Simulation summary

Crystal, Symmetry, Case, experimental value, Method, Remark, Result
SrPbCdO₂Br₂, No. 8, -, -, mTASK, -, reciprocal of the direction-averaged inverse hole effective mass 1.961 m_0
Zn2Ni3As, R-3m, -, -, PBEsol, -, compression modulus 161 GPa
Ba₂Au₂Sn, No. 71, -, -, mBEEF, doubtful: it includes the strain energy of another functional's geometry, ΔE_f -0.84 eV atom⁻¹
ordered Mg₀.₅Zn₀.₅O, No. 59, -1.5% biaxial strain parallel to (100), -, rigid-ion Morse (force field), -, average volume per atom 9.1 A^3/atom
Co₄Al₄SiGe, No. 12, -, -, PBEsol, -, average volume per atom 12.9 A^3/atom
AgZn₂AlO₄, No. 121, -, -, HSE06, -, theoretical band gap 1.89 eV
IrCuAl₂, No. 67, -, -, HSE12+SOC, -, theoretical band gap 0.00 eV
Ba3SrGa4Si4, P-6m2, "-2.25% uniaxial strain along [0001], other dimensions held", -, r²SCAN, -, density of electronic states g(E) within roughly 0.4 eV on either side of the Fermi level 0.400 states/eV per atom; E_strain 3.834 meV atom⁻¹; uniaxial normal stress (compression negative) -2.117 GPa
monoclinic hafnium(IV) oxide, -, +1% biaxial strain parallel to (010), "unstrained HfO2 (monoclinic, P21/c): thermal conductivity 1.14 W/(m K)", r²SCAN, -, lowest optical phonon frequency at Γ (imaginary shown as negative) 106.7 cm-1; average lattice thermal conductivity at room temperature 11.15 W m-1 K-1; direction-averaged lattice contribution to the thermal conductivity at room temperature with every element isotopically pure 11.18 W m-1 K-1
In2SnS, I-42d, -0.75% biaxial strain in the (001) plane, -, mBJ, -, theoretical band gap 0.22 eV
In₂Ga₂PSb₃, No. 160, -, -, PBEsol, -, lowest optical phonon frequency at Γ (imaginary shown as negative) 29.51 cm-1
ScGa₃Al₄N₈, No. 156, -, -, r²SCAN, -, average volume per atom 11.3 A^3/atom
TaIrAl, No. 74, -, -, PBEsol, -, lowest optical phonon frequency at Γ (imaginary shown as negative) 15.45 cm-1
CsKPdC2, P3m1, on the lattice of RbKPdC2, -, HSE06, -, mean NN distance 2.143 angstrom; average nearest-neighbor distance at the 12-coordinate Cs site 3.488 angstrom
SbSF, No. 62, -, -, r²SCAN+D3(BJ), -, highest Γ-point phonon frequency of the simulation cell 358.5 cm-1
Ti₂NiSi, No. 123, -, -, rev-vdW-DF2, -, density of electronic states g(E) within roughly 0.2 eV on either side of the Fermi level 1.116 states/eV per atom; Fermi velocity averaged over the Fermi surface 2.712 10⁵ m/s
Cd₂Mg₃ZnTe₆, No. 1, -, -, r²SCAN, -, static relative permittivity 8.8
Ti3MnFe2, P4/mmm, at 8 GPa, -, r²SCAN, -, net magnetic moment μ 0.09 Bohr magnetons per atom
MgAg2GeSe4, I-4, -, -, PBEsol, -, average volume per atom 25.2 A^3/atom
Heusler Co2MnGa, Fm-3m, +1.6% uniaxial strain along [110], "unstrained Co2MnGa (L2_1 full Heusler, Fm-3m): saturation moment per atom 0.975 μB (single crystal, 50 K, vibrating sample magnetometry)", HSE12, -, net magnetic moment μ 1.93 Bohr magnetons per atom
AgNa₂LaI₆, No. 146, -, -, SevenNet-l3i5+D3(BJ) (machine-learned potential), -, average volume per atom 37.3 A^3/atom
Y₃TiO, No. 221, in the unit cell of Y₃ZrO, -, PBEsol, -, total EPC strength λ 0.467; electronic mean free path at room temperature 2.504 nm
TiAuAl, No. 189, -, -, MACE-MPA-0 (machine-learned potential), -, average volume per atom 16.7 A^3/atom
Au₂ZnSnS₄, No. 121, -, -, PBEsol, -, average volume per atom 22.1 A^3/atom